Na2CrF4 (P21/c): theory against experiment

### Curie-Weiss temperature
| source | value | notes |
|---|---|---|
| expt. | 0 K | - |
| r²SCAN+U fit to orders | 16 K | calculated |
| r²SCAN+U | 16 K | calculated |

### Volume
| source | value | notes |
|---|---|---|
| expt. | 12.92 Å³/atom | diffraction |
| DFT-PBE | 13.57 Å³/atom | calculated |
| DFT-r2SCAN | 12.64 Å³/atom | calculated |
| MACE-MPA-0 (machine-learned potential) | 13.8 Å³/atom | calculated |
| r²SCAN+rVV10 | 12.39 Å³/atom | calculated |
| r²SCANh | 12.56 Å³/atom | calculated |
| r²SCAN+U+rVV10 | 12.4 Å³/atom | calculated |
| r²SCAN+U | 12.64 Å³/atom | calculated |
| DFT-HSE06 | 13.04 Å³/atom | calculated |
| DFT-PBEsol | 12.86 Å³/atom | calculated |